Calculated properties

Crystal & Space group & Case & Method & Remark & Minimum direct gap from r²SCAN-based G₀W₀ [eV] & Minimum direct gap minus fundamental gap from G0W0 on top of r2SCAN [eV] & lab value \\
\hline
TaLi₇O₆ & R3, No. 146 & - & G0W0@r²SCAN & - & 7.48 & 0.22 & - \\
LiF & R3m, No. 160 & start: r²SCAN & G0W0@r²SCAN & - & 14.68 & 0.00 & LiF (Fm-3m): band gap 13.6 eV (direct) \\
HfSrO₃ & R3̄c, No. 167 & start: r²SCAN & G0W0@r²SCAN & - & 6.47 & 0.05 & HfSrO3 (Pnma): band gap 6.1 eV (film, spectroscopic ellipsometry) \\
LaRb₃F₆ & P2₁/c, No. 14 & - & G0W0@r²SCAN & - & 10.02 & 0.00 & - \\
TlICl₄ & C2/c, No. 15 & start: r²SCAN & G0W0@r²SCAN & - & 3.09 & 0.02 & - \\
olivine-type Ca₂GeO₄ & - & start: r²SCAN & G0W0@r²SCAN & - & 6.61 & 0.14 & - \\
CdCaBaSb₂ & Cmc2₁, No. 36 & start: r²SCAN & G0W0@r²SCAN & - & 1.32 & 0.24 & - \\
CsSrScBr6 & I-4 & - & G0W0@r²SCAN & - & 6.05 & 0.00 & - \\
HfAsO₄Cl & P4/nmm, No. 129 & start: r²SCAN & G0W0@r²SCAN & - & 7.22 & 0.00 & - \\
ilmenite-type MgGeO₃ & R3̄, No. 148 & start: r²SCAN & G0W0@r²SCAN & - & 7.11 & 0.13 & MgGeO3 (Pbca): optical gap 5.68 eV (polycrystal, 295 K, diffuse reflectance) \\
Na2S & Pmm2 & start: r²SCAN & G0W0@r²SCAN & - & 3.23 & 0.00 & - \\
wurtzite BeTe & P63mc & start: r²SCAN & G0W0@r²SCAN & - & 4.04 & 0.61 & BeTe (F-43m): smallest direct gap 4.2 eV \\
alpha-Rh₂O₃ & - & start: r²SCAN & G0W0@r²SCAN & - & 1.80 & 0.17 & Rh2O3 (III, Pbca): band gap 1.2 eV \\
AlZnPSe & Pmc2₁, No. 26 & start: r²SCAN & G0W0@r²SCAN & - & 3.63 & 0.11 & - \\
Ba2PrNbO6 & P21/c & - & G0W0@r²SCAN & 4f levels left out & 5.03 & 0.06 & - \\
ThSrAs₂ & R3̄m, No. 166 & start: r²SCAN & G0W0@r²SCAN & - & 1.21 & 0.49 & - \\
BPS₃ & P2₁2₁2₁, No. 19 & start: r²SCAN & G0W0@r²SCAN & - & 4.11 & 0.08 & - \\
SnSr₂ & Pnma, No. 62 & start: r²SCAN & G0W0@r²SCAN & - & 0.75 & 0.00 & - \\
orthorhombic SiP2 & Pnma & start: r²SCAN & G0W0@r²SCAN & - & 2.41 & 0.00 & smallest direct gap 2.26 eV (orthorhombic layered, polarisation-resolved reflectance contrast) \\
WMoO6 & R3 & - & G0W0@r²SCAN & - & 3.84 & 0.03 & - \\
La₂GeI₂ & P3̄m1, No. 164 & start: r²SCAN & G0W0@r²SCAN & - & 0.67 & 0.11 & - \\
PbRaBr₄ & R3̄m, No. 166 & start: r²SCAN & G0W0@r²SCAN & - & 5.63 & 0.15 & - \\
Au₂HgS₂ & P2₁, No. 4 & start: r²SCAN & G0W0@r²SCAN & - & 2.04 & 0.05 & - \\
FeSi2 & Cmce & start: r²SCAN & G0W0@r²SCAN & - & 1.07 & 0.05 & smallest direct gap 0.84 eV (β, 298 K, optical measurements) \\